Computed values

Q: What does r2SCAN give for orthorhombic Th3Ru in Cmcm?
A: The D_calc is 11.94 g cm⁻³, the energy relative to competing phases is 24 meV per atom, the E_coh is 6.36 eV atom⁻¹ and the total density of states (TDOS) at EF is 1.08 per eV per atom.

Task: estimate the r2SCAN result for the (011) monoclinic Cu5GeO4 surface in P21/c (remark: perhaps lowered by a distortion).
Answer: surface energy σ 0.61 J m-2

Task: estimate the r2SCAN result for orthorhombic Ba2Cd3Bi4 in Cmce.
Answer: magnetization M 0.00 μB/atom

Task: estimate the HSE06 with spin-orbit coupling where it matters, over all directions result for clinopyroxene CaZnGe2O6 in C2/c.
Answer: electron band mass 0.36 m_0

Task: estimate the r²SCAN+rVV10 result for CaC2-type barium dioxide.
Answer: volume 16.4 Å³ per atom
In the lab, BaO2 (I4/mmm) shows a volume of 16.33 Å³/atom (diffraction).

Q: What does r2SCAN give for the (013) orthorhombic Li3Zn2Ga9 surface in Immm?
A: The r2SCAN energy change on adsorption of H2O without dissociation is -0.74 eV.

Task: estimate the r2SCAN result for AgZnInS3 in Cm.
Answer: D_calc 4.66 g cm⁻³, energy relative to competing phases 21 meV per atom and E_coh 3.28 eV atom⁻¹

Q: What does r²SCAN+rVV10 give for wurtzite lithium iodide?
A: The volume is 32.1 Å³ per atom.
In the lab, LiI (Fm-3m) shows a volume of 27.00 Å³/atom (diffraction).

Q: What does G0W0 from r²SCAN (with r²SCAN's spin-orbit coupling added) give for cubic K2Pb2O3 in I213?
A: The calculated minimum direct band gap (G0W0+SOC) is 2.32 eV and the calculated minimum direct gap minus fundamental gap from G0W0 with spin-orbit coupling is 0.02 eV.

Task: estimate the r2SCAN result for orthorhombic AcPt2Al in Pnma.
Answer: D_calc 12.20 g cm⁻³, energy relative to competing phases -34 meV per atom, E_coh 5.84 eV atom⁻¹ and total density of states (TDOS) at EF 0.52 per eV per atom

Task: estimate the B3LYP result for triclinic Pb7CuZr8O24 in P1.
Answer: calculated VBM–CBM gap 3.58 eV

Task: estimate the HSE06 result for tetragonal AgIn2AsSe2 in I-4m2.
Answer: calculated minimum direct band gap 0.54 eV and bandgap calculated with spin–orbit coupling (SOC) 0.45 eV

Q: What does r2SCAN give for the (331) cubic NiIr7 surface in Fm-3m?
A: The surface energy σ is 2.82 J m-2.

Task: estimate the r2SCAN result for the (010) orthorhombic HfGaGe surface in Cmcm (remark: on (010), C next to Hf, H to Ge and Hf).
Answer: energy barrier for CH4 dissociation from the molecularly adsorbed state (r²SCAN) 1.57 eV, dissociative adsorption barrier of gas-phase CH4 (r2SCAN) 1.506 eV, r2SCAN final-state (FS) energy of CH4 split into neighbouring adsorbates 1.46 eV and r2SCAN transition-state energy for CH4 dissociation 1.51 eV

Task: estimate the r2SCAN result for the (-211) triclinic Ba8CrRh7F40 surface in P-1.
Answer: surface energy σ 0.49 J m-2

Q: What does r²SCAN+rVV10 give for the (101) surface of Mg2AuInTe4 in I-42m?
A: The surface energy σ is 0.42 J m-2.

Q: What does r²SCAN+rVV10 give for orthorhombic CuHg2AlTe4 in Pmn21?
A: The hydrogenic donor ionization energy ED is 3.4 meV, the effective Bohr radius of a hydrogenic donor is 136.5 Å and the static dielectric constant for point-charge screening is 15.4.

Q: What does DD-r²SCANH with spin-orbit coupling give for calcite-type InBO3 in R-3c?
A: The DD-r2SCANH minimum direct gap minus fundamental gap is 0.50 eV.

Task: estimate the DD-r²SCANH with spin-orbit coupling result for tetragonal Al2SbAs in I-42d.
Answer: calculated VBM–CBM gap 1.88 eV

Task: estimate the the study of adsorption in HSE06+D4 (starting from r²SCAN+rVV10's structures) result for the (10-11) trigonal CaZn2P2 surface in P-3m1 (slab: large) (remark: at this coverage).
Answer: energy change on hydrogen adsorption using the HSE06 hybrid functional with Grimme's D4 dispersion 1.31 eV

Task: estimate the r²SCAN+rVV10 result for Zr3TiO8 in I-42m.
Answer: E_f -3.68 eV atom⁻¹

Q: What does r2SCAN give for orthorhombic Ta2Nb3B6 in Cmmm?
A: The volume is 10.7 Å³ per atom.

Task: estimate the r2SCAN result for Ce2Ni2In in P4/mbm.
Answer: magnetization M 0.00 μB/atom

Q: What does HSE06 give for orthorhombic Pr3NSe3 in Pnma (remark: 4f levels left out)?
A: The calculated VBM–CBM gap is 1.68 eV.